Computed values

compound	symmetry	case	method	remark	result	measured
Al3Cu2	P-3m1, no. 164	(01-11) surface	r²SCAN	-	work function 4.23 eV	-
PbZnF4	I41/a	-	HSE06	-	theoretical least direct gap 5.98 eV	-
Cs4VP2F2	I4/mmm	-	r²SCAN	the magnetic order is undecided	net moment 0.11 μB/atom	-
ThPb	P63/mmc	-	r²SCAN	-	volume 34.0 Å³/atom	ThPb (I41/amd): volume = 29.15 Å³/atom (diffraction)
Ba3Hf2O7	I4/mmm	-	HSE06+D3	-	energy of formation -3.46 eV/atom	-
MnNi2O6	P-31m, no. 162	-	r2SCAN+rVV10	the magnetic order is undecided	net moment 0.33 μB/atom	-
Hf2BaRaO6	P4/mmm, no. 123	-	HSE06	-	theoretical least direct gap 5.30 eV; density 9.19 g/cm³; energy above competing phases 0 meV/atom	-
Ca2HfMoO6	P21/c	-	r2SCAN+U	-	largest atomic moment 1.11 μB; magnetisation 0.00 T; lead of parallel spins over the best other order -2 meV per magnetic atom	-
MgTiCu2	P4/nmm	-	r²SCAN	-	energy of formation -0.08 eV/atom	-
Mn5CuO8	I-4m2, no. 119	-	r²SCAN	-	net moment 0.71 μB/atom	-
B2O3	I213, no. 199	-	HSE06	-	theoretical band gap 8.50 eV	B2O3 (phase not stated): band gap = 9.0 eV
Sn2Co4ZrY	P4/mmm, no. 123	-	r²SCAN	-	largest atomic moment 1.38 μB; magnetisation 0.00 T; size of the spin polarisation at Fermi level 0.0 %; lead of parallel spins over the best other order -59 meV per magnetic atom	-
hexagonal BiK3	P63/mmc, no. 194	-	HSE06	-	theoretical least direct gap 0.48 eV; density 2.97 g/cm³; energy above competing phases -201 meV/atom	density = 2.98 g/cm³ (hexagonal, calculated (X-ray) density)
Li2FePdO4	I-4m2	-	r²SCAN	-	volume 9.2 Å³/atom	-
Rb2SiI6	Fm-3m, no. 225	-	HSE06 with spin-orbit coupling	-	theoretical band gap 0.55 eV	-
Ir4BaGe4	I4/m, no. 87	-	r²SCAN	-	energy of formation -0.43 eV/atom	-
IrNiCeH2	P63/mmc, no. 194	-	r²SCAN	-	density 10.07 g/cm³; energy above competing phases 54 meV/atom; cohesive energy 4.61 eV/atom; states at Fermi level 0.32 per eV per atom	-
V2O5	Cmcm, no. 63	-	r²SCAN	-	electronic permittivity by r2SCAN 4.10	V2O5 (Pmmn): electronic permittivity = 4
LaBiO2Te	Cmcm	-	r2SCAN+D4	-	volume 21.1 Å³/atom	-
NbNaSe2	P63/mmc, no. 194	-	PBE	-	net moment 0.00 μB/atom	-
Fe2CaSiO6	C2, no. 5	-	r2SCAN+U	-	density 3.97 g/cm³	-
WO2Cl2	Pmc21	-	r2SCAN+D4	-	net moment 0.00 μB/atom	-
ReHgF6	R-3, no. 148	-	r²SCAN	-	largest atomic moment 1.45 μB; magnetisation 0.00 T; lead of parallel spins over the best other order -8 meV per magnetic atom	-
H2TeO4	P21/c, no. 14	-	r2SCAN+rVV10	-	net moment 0.00 μB/atom	-